Calculated properties

DFT-PBEsol gives Al1 As1 In2 P2 (space group #156) (remark: doubtful) a mean electronic relative permittivity of 10.97 and a long-wavelength refractive index (mean over directions) of 3.313.

DFT-r2SCAN predicts that A15 V3Si (space group #223) (uniaxial strain ε = +0.8% along [111]) has a lattice constant a of 4.681 Å, a density of 5.857 g/cm³, a mean distance to the nearest neighbour of 2.410 Å, a shortest distance from Si to its first shell of neighbours of 2.616 Å, a longest distance from Si to its first shell of neighbours of 2.618 Å and a mean transverse strain of -0.298 %. Measurements on unstrained V3Si (Pm-3n) find a = 4.723 Å (X-ray diffraction) and a density of 5.67 g/cm³ (X-ray).

vdW-DF3-opt2 gives F6 Hf1 Rb1 Tl1 (space group #149) a hole mass (harmonic mean over directions) of 5.133 m_e, a shear modulus (Hill average) of 7.09 GPa, a Young's modulus (Hill average) of 19.01 GPa, an elastic constant C11 of 44.81 GPa and an elastic constant C12 of 33.27 GPa.

DFT (LDA) gives Ge3 Ni4 Sn5 (space group #215) a volume of 18 Å³ per atom.

DFT-r2SCAN predicts that C1 V1 W1 (space group #164) has a resistivity at 300 K of 13 μΩ cm.

DFT-HSE06 predicts that Ni1 Si1 Ta1 (space group #216) (biaxially strained by -2% in the (001) plane) has a density of states within about 0.2 eV of the Fermi level of 0.481 states/eV per atom, a mean Fermi velocity of 5.318 10⁵ m/s, an energy relative to the unstrained cell of 10.54 meV/atom and a mean in-plane stress, positive in tension of -6.256 GPa.

PET-MAD-S 1.6 (machine-learned potential) predicts that LiYSeTe (space group R3m) has a volume of 26 Å³ per atom.

r²SCAN+D4 predicts that As1 P1 (space group #164) has a volume of 23 Å³ per atom.

DFT-r2SCAN predicts that Cu2 Rh1 Ti1 (space group #139) has a resistivity from phonons at 300 K (in the basal plane) of 16.20 μΩ cm, a resistivity from phonons at 300 K (along c) of 33.27 μΩ cm, an electron-phonon coupling constant λ of 0.319 and an electrons' mean free path at 300 K of 9.312 nm.

DFT-PBEsol gives Hg4CdSSe4 (space group Imm2) a formation energy of -0.3 eV per atom.

DFT-HSE06 predicts that Ta2NiSi2 (space group Immm) has a formation energy of -0.8 eV per atom.

DFT (LDA) predicts that Ga2 Ni2 Sn1 (space group #164) (biaxially strained by -1.5% in the (0001) plane) has a density of states within about 0.2 eV of the Fermi level of 0.242 states/eV per atom and a mean in-plane stress, positive in tension of -3.517 GPa.

BEEF-vdW gives LiNbO3-type ZnGeO3 a formation energy of -1.5 eV per atom.

AM05 gives Co1 Ni1 Si2 Zr1 (space group #119) (uniaxial strain ε = -2% along [001]) a volume of 13 Å³ per atom.

DFT-r2SCAN gives TaHfMo4 (space group P-3m1) (on the lattice of TaNbMo4) a density of states within about 0.2 eV of the Fermi level of 0.708 states/eV per atom, a Drude plasma energy (mean over directions) of 6.832 eV, a Drude plasma energy (in the basal plane) of 6.756 eV, a Drude plasma energy (along c) of 6.980 eV, a resistivity times mean free path, ρλ (mean over directions) of 7.411 10⁻¹⁶ Ω m² and a resistivity times mean free path, ρλ (in the basal plane) of 7.583 10⁻¹⁶ Ω m².

DFT-PBEsol predicts that Hf2 Mo1 Pd1 (space group #123) has a resistivity times mean free path, ρλ (mean over directions) of 11.62 10⁻¹⁶ Ω m², a resistivity times mean free path, ρλ (in the basal plane) of 10.13 10⁻¹⁶ Ω m², a resistivity times mean free path, ρλ (along c) of 16.46 10⁻¹⁶ Ω m², a Poisson's ratio (Hill average) of 0.331, a longitudinal speed of sound in a polycrystal of 4.413 km/s and a transverse speed of sound in a polycrystal of 2.221 km/s.